DFT results

According to r2SCAN, a self-trapped electron in C (Fd-3m) (remark: no self-trapped carrier was found) has a polaron self-trapping energy of 0.00 eV. According to HSE06, a randomly mixed alloy of W0.619Mo0.381S2 (P63/mmc) has a calculated SOC-corrected band gap of 1.51 eV, a calculated minimum of E_c(k) − E_v(k) over the k-points evaluated of 2.25 eV and a calculated band-gap bowing of 0.03 eV. At the r2SCAN level, the (001) surface of Y4Mg3Ru2 (P2/m) (ending in Mg over Y) shows an outward relaxation of surface Mg atoms relative to the slab center of -0.17 angstrom. According to r2SCAN+rVV10, CdZnSn2As4 (I-4) has a ΔE_f of -0.2 eV/atom. At the r2SCAN+rVV10 level, a neutral Ag vacancy in BaAgSb (P63/mmc) (Ag-rich) shows a defect formation energy (no ionic relaxation) of 0.32 eV. At the HSE06 level, a monoclinic cesium trichlorostannate(001) slab (outermost layer Cl, subsurface Sn, from the bulk band edges) shows an E_vac − E_VBM of 6.5 eV. In experiments on CsSnCl3 (Pm-3m), the ionisation energy is 6.44 eV (film, UPS aligned with DFT DOS). According to r2SCAN, the (01-11) surface of Li3LaAs2 (P-3m1) (ending in half a plane of Li over Li and As) has a specific surface energy of 0.6 J/m2. According to r2SCAN+rVV10 with HSE06 band edges, P vacancy in SrIn2P2 (P63/mmc) has a number of unpaired electrons (q = +1) of 0.00, a number of unpaired electrons (q = 0) of 1, a number of unpaired electrons (q = -1) of 0.00 and a number of unpaired electrons (q = -2) of 1.